First-principles data

According to HSE06, pyrochlore Lu2V2O7 in Fd-3m has a calculated least direct gap of 2.41 eV and a density of 7.74 g/cm³.

At the r²SCAN level, Th3SiN in Cmcm shows a density of 10.49 g/cm³, a cohesive energy of 6.40 eV/atom and a states at Fermi level of 0.656 per eV per atom.

At the r²SCAN+rVV10 level, ThP2S6 in P42/m shows a volume of 26.2 Å³/atom.

At the PET-OMAD, Reuss's bound at 300 K (on a structure that the potential relaxed and DFT didn't) level, CsSbTeO6 in Imma shows a Reuss bulk modulus at 300 K by a learned potential of 104 GPa.

At the r²SCAN level, the calcium europium oxide Ca2EuO3 in P-3m1 shows a density of 5.32 g/cm³, an energy above competing phases of 29 meV/atom, a cohesive energy of 5.61 eV/atom and a states at Fermi level of 0.22 per eV per atom.

According to HSE06+D3, the yttrium bismuth sulfide YBiS3 in Pnma has a calculated least direct gap of 2.43 eV, a density of 5.95 g/cm³ and an energy above competing phases of 5 meV/atom.

According to PBEsol, the lanthanum cobalt hydride LaCoH3 in Cmcm has a net moment of 0.00 μB/atom.

At the PBE level, the magnesium silicide Mg2Si in Pnma shows a density of 2.14 g/cm³, an energy above competing phases of 55 meV/atom, a cohesive energy of 2.62 eV/atom and a states at Fermi level of 0.20 per eV per atom. In experiments on Mg2Si (Fm-3m), the density is 1.95 g/cm³.

According to r²SCAN, NaSbTeO6 in P2_1 has a volume of 11.7 Å³/atom.

According to r²SCAN+rVV10, the sodium gold telluride NaAuTe4 in P2/c has a shear modulus of 9 GPa and a Young's modulus of 23 GPa.

At the r²SCAN+D4 level, Te18Cl2 in C2 shows an energy of formation of -0.07 eV/atom.

At the PBE level, ReO3-type AlF3 (spin-paired calculation) shows a density of 2.89 g/cm³ and a cohesive energy of 5.25 eV/atom. As measured, AlF3 (R-3c) has a density of 3.197 g/cm³ (293 K) and a cohesive energy of 5.35 eV per atom (heats of formation).

At the r²SCAN level, the thorium zinc bismuth nitride ThZnBiN in P4/nmm shows a volume of 22.1 Å³/atom.

At the r²SCAN level, KB2C in I4/mmm shows a density of 2.17 g/cm³ and a cohesive energy of 5.15 eV/atom.

According to r²SCAN, RbAgS in Cmcm has a volume of 29.6 Å³/atom.

According to HSE06, PbFeO(BO3) in Pnma has an energy of formation of -1.73 eV/atom.

At the r²SCAN+rVV10 level, La2SbI2 in R-3m shows an energy of formation of -1.65 eV/atom.

According to r²SCAN+rVV10, Nb12Re5S2 in I4/mmm has an energy of formation of -0.43 eV/atom.

At the HSE06 level, Ca2H(BH4)3 in Pm shows a calculated least direct gap of 4.97 eV.

At the PET-OMat, by classical dynamics level, MnRhPtZn intermetallic in P4mm (temperature: 1200) shows a mean linear thermal expansion from 300 K to 1200 K in dynamics under a universal potential of 14.3 10⁻⁶/K.

According to HSE06, the sodium copper selenide NaCu3Se2 in P4/nmm has a volume of 17.9 Å³/atom.

According to HSE06, 2H-WSeS has a calculated least direct gap of 2.11 eV. As measured, WSeS (alloy, P63/mmc) has an optical gap of 1.77 eV (1 layer, micro-photoluminescence peak).

According to r²SCAN, KBaLaTeO6 in P21 has an energy of formation of -2.44 eV/atom.

At the r²SCAN level, the barium titanium technetium oxide Ba3TiTc2O9 in P-3m1 shows a volume of 13.0 Å³/atom.

According to r²SCAN+rVV10, the cesium sodium gallium bromide Cs2NaGaBr6 in Fm-3m has a net moment of 0.00 μB/atom.

At the r²SCAN level, TiCuZn2 intermetallic in Fm-3m shows an energy of formation of -0.14 eV/atom.

According to HSE06, the lithium silver chloride Li4AgCl5 in P2_1 has a calculated least direct gap of 5.45 eV.

At the r²SCAN with spin-orbit coupling level, Ag2ZnSnTe4 in I-4 shows an inversion energy by r2SCAN (negative if inverted) of 0.27 eV.

At the r²SCAN+rVV10 level, the tantalum tungsten sulfide Ta3WS8 in R3m shows a net moment of 0.00 μB/atom.

At the r²SCAN level, UGeAs in P4/nmm shows an energy of formation of -0.66 eV/atom.

At the PBEsol, at 300 K with vibrations level, the thorium nickel beryllium silicide ThNi8BeSi4 in I4/mcm shows a volume at 300 K with vibrations by PBEsol of 12.00 Å³ per atom.

At the PBE level, the europium rhodium boride EuRh3B2 in P6/mmm shows a largest atomic moment of 6.66 μB, a magnetisation of 0.99 T, a size of the spin polarisation at Fermi level of 46 % and a lead of parallel spins over the best other order of 5 meV per magnetic atom. When EuRh3B2 (phase not stated) is measured, the saturation moment per atom is 0.0933 μB (ground state).